1. orthorhombic perovskite BiInO3 [Pna2_1]: r²SCAN average volume per atom 14 A^3/atom [experimental value: volume = 13.99 Å³/atom (diffraction)]
2. AgInTe2 [P-4m2]: r2SCAN+rVV10 average volume per atom 33 A^3/atom [experimental value: AgInTe2 (I-42d): volume = 33.02 Å³/atom (diffraction)]